DFT results

crystal, space group, system, method, remark, result, experiment
Au2Os2Hf3(001), #123, -, r2SCAN, -, H adsorption energy (r2SCAN) -0.06 eV, -
Ba8As2Se5, I4/mmm, -, HSE06+D3, -, net magnetization 0.00 μ_B/atom, -
ZrScBS2, #156, -, r2SCAN, -, net magnetization 0.00 μ_B/atom, -
Cu4PdCa(111), #216, -, r2SCAN, -, surface energy 1.27 J m-2, -
SnHgSCl2, #63, -, r2SCAN, -, formation energy per atom -0.76 eV atom⁻¹, -
AlCuCo2, #139, -, r2SCAN, the magnetic order is undecided, net magnetization 0.72 μ_B/atom, -
ordered Hg0.25Cd0.75, #164, -, r2SCAN+rVV10, -, ρ 10.25 g/cc; cohesive energy E_c 1.16 eV atom⁻¹; DOS(E_F) 0.28 per eV per atom, -
GaZr4C3, #194, -, r2SCAN, -, particle elongation (Gibbs–Wulff construction) 1.13; equilibrium crystal shape (ECS) flatness 1; dominant facet family's share of the equilibrium crystal shape (ECS) area 56 %; area-weighted mean surface energy from the Wulff construction 2.08 J m-2; energy of formation for a particle 5 nanometres in size -0.684 eV atom⁻¹; sphericity of the Wulff shape 0.91, -
hexagonal InYO3, #185, -, r2SCAN, without LO-TO splitting, highest optical phonon frequency at Γ 640 cm-1, "highest zone-centre phonon = 611 cm⁻¹ (powder, 295 K, Raman)"
Mg9W12O2H2S24I4Cl12(0001), #143, -, r2SCAN, -, surface energy 0.01 J m-2, -
Ir7Si4, R-3m, slab: large, r2SCAN, −1.24 eV and −1.18 eV on other faces, r2SCAN E_ad(NH3) -1.51 eV, -
Mo4Mn3MgO16, #12, -, r2SCAN+U, -, net magnetization 0.00 μ_B/atom, -
AcSCl, F-43m, -, DD-r2SCANH with spin-orbit coupling, -, DD-r2SCANH minimum direct gap minus fundamental gap 0.10 eV, -
MgFeSi2N4, P21, -, r2SCAN, -, formation energy per atom -1.04 eV atom⁻¹, -
ordered Mg0.5Cd0.5O, #33, -, HSE06, -, theoretical bandgap 2.90 eV, -
Y6Ni23, R3m, (10-14) surface, r2SCAN, -, surface energy 1.94 J m-2, -
LiMnPt2, I4/mmm, neutral Mn vacancy, r2SCAN, -, vacancy-induced Δμ_tot 4.63 μ_B, -
karrooite (Ti2MgO5), #63, -, r2SCAN, -, mean atomic volume 11.3 Å^3/atom, volume = 11.37 Å³/atom (diffraction)
ReV3Hf2(21-30), #194, -, r2SCAN, -, workfunction 3.62 eV, -
CuTe, P-3m1, face: (0 0 1), RPBE, on (0001), DFT-RPBE potential of zero charge (pzc) 0.67 V; RPBE electric double-layer capacitance 13.5 μF/cm², -
MnFeSnSb2(PO4)6, P1, -, r2SCAN+U, the magnetic order is undecided, maximum local magnetic moment 4.17 μ_B; saturation magnetisation μ_0M_s 0.03 T; min(E_non-FM) − E_FM -3 meV per magnetic atom, -
Co2LiO4, #10, -, r2SCAN, -, ρ 4.89 g/cc; cohesive energy E_c 4.68 eV atom⁻¹; DOS(E_F) 0.053 per eV per atom, -
LaP3N6, #205, -, HSE06, -, theoretical bandgap 4.77 eV, -
Sr4Ca6(O2)(PO4)6, P3, -, r2SCAN, -, net magnetization 0.00 μ_B/atom, -
CdAgTlTe2(201), #62, -, r2SCAN+rVV10, may be polar, surface energy 0.39 J m-2, -
Ru2TaZr(111), #123, -, r2SCAN, -, workfunction 4.23 eV, -
Co2Zn11, I-43m, -, r2SCAN, -, net magnetization 0.11 μ_B/atom, -
Al3GaCs6As2Se6, #4, -, HSE06, -, theoretical bandgap 2.44 eV, -
Fe4SiSb, #123, -, r2SCAN, -, ρ 5.31 g/cc; energy relative to competing phases 548 meV atom⁻¹; cohesive energy E_c 3.91 eV atom⁻¹; DOS(E_F) 0.59 per eV per atom, -
palmierite-type Sr3P2O8, -, -, HSE06, -, theoretical minimum direct energy gap 7.57 eV; ρ 4.49 g/cc; energy relative to competing phases -27 meV atom⁻¹, density = 4.53 g/cm³ (trigonal)
Sn2Sr2Li2Te5, #164, -, r2SCAN+rVV10, -, formation energy per atom -1.14 eV atom⁻¹, -
V7Li2Si4S16, #1, -, r2SCAN+rVV10, -, ρ 3.15 g/cc; energy relative to competing phases 32 meV atom⁻¹; cohesive energy E_c 4.78 eV atom⁻¹, -